Calculated properties

Crystal; Symmetry; System; observed; Method; Remark; Average volume per atom [Å^3/atom]
Cu₂NbPt; No. 123; -; -; DFT (PBEsol); -; 14.1
Hg2Br3I; Pmm2; -; -; r²SCAN+D3(BJ); -; 34.8
antiperovskite La₃NSn; -; -; -; HSE12s; -; 26.6
GeS₂; No. 152; -; GeS2 (I-42d): volume 22.88 Å³/atom (diffraction); PET-MAD-S 1.6 (machine-learned potential); -; 23.4
AsBiO₄; No. 60; -; AsBiO4 (P21/c): volume 13.35 Å³/atom (diffraction); HSE06 hybrid DFT; -; 13.1
MgSr₄Te₅; No. 166; -; -; GAM; -; 37.3
Hg3ZnSeS2Te; Cm; -; -; r2SCAN meta-GGA; -; 27.3
CsKNa2Te2; P-3m1; -; -; DFT-LDA; -; 34.1
MgRh2NiC; P4/mmm; -2.4% biaxial strain in the (110) plane; -; HSE06 hybrid DFT; -; 11.8
MgMoPd6; P4/mmm; -; -; HSE06 hybrid DFT; -; 14.9
Al₃LaPt₄; No. 166; -; -; optB88-vdW; -; 18.2
Pd₂V; No. 71; [001] axis strained uniaxially by -0.8%; unstrained Pd2V (Immm): volume 14.18 Å³/atom (diffraction); HSE06 hybrid DFT; -; 14.0
PtS₃TeZr; No. 156; -; -; rVV10; -; 23.2
Mg2AsCl; P4/mmm; -; -; PET-MAD-S 1.6 (machine-learned potential); -; 20.2
BiOPSr₄; No. 107; -; -; PBEsol+D3; -; 28.2
ordered Mg₀.₂₅Cd₀.₇₅O; No. 115; -; -; DFT-LDA; -; 14.4
CsKCd2SPo2; Cm; +3.6% biaxial strain in the (001) plane; -; rev-vdW-DF2; -; 38.9
MnCo2Al; Fm-3m; -; -; r²SCAN+rVV10; -; 11.2
Al₃Cu₂; No. 164; -; -; r2SCAN meta-GGA; -; 14.5
TeZr; No. 187; -; volume 23.68 Å³/atom (diffraction); rSCAN; -; 24.2
CCo₂; No. 58; -1.5% isotropic strain within the (001) plane; unstrained CCo2 (Pnnm): volume 9.38 Å³/atom (diffraction); LAK; -; 9.1
Xe; P63/mmc; at 1.5 GPa; -; DFT-LDA; -; 43.3
BCNa; No. 194; +3% isotropic strain within the (0001) plane; -; PET-OMat-S (machine-learned potential); -; 10.2
In2BrCl; Pm; -; -; r2SCAN meta-GGA; -; 31.1
CdInPTe; No. 160; -; -; r2SCAN meta-GGA; -; 30.0
CNi₂; No. 140; external pressure of 8 GPa; -; r²SCAN+SOC; -; 8.4
HgPbSSe; No. 156; -; -; PET-OMAD-S (machine-learned potential); -; 27.6
Br₆GaIn₂Na; No. 148; -; -; r²SCAN+SOC; -; 31.0
ordered MgSe₀.₅S₁.₅; No. 6; -; -; DFT (PBEsol); doubtful: it relaxed to a cell whose proportions differ from the given one's by over 8%; 21.4
Heusler GaNi₂Ti; -; -; volume 12.71 Å³/atom (diffraction); HSE12s; -; 12.3
AgAlAu₂; No. 166; -; -; HSE06 hybrid DFT; -; 17.1
ordered SnS₀.₂Te₀.₈; No. 12; -; -; SevenNet-l3i5 (machine-learned potential); -; 31.0